{"compound": "TaNbP2", "space_group": "Pmm2", "method": "DFT (PBEsol)", "Debye temperature (elastic) [K]": 503.1}
{"compound": "InGaN2", "space_group": "P3m1", "system": "+1% uniaxial strain along [0001]", "method": "HSE06@PBE", "calculated minimum direct energy gap [eV]": 1.198, "measured": "In0.5Ga0.5N (alloy, wurtzite, P63mc): band gap 1.75 eV (film, 295 K, optical absorption)"}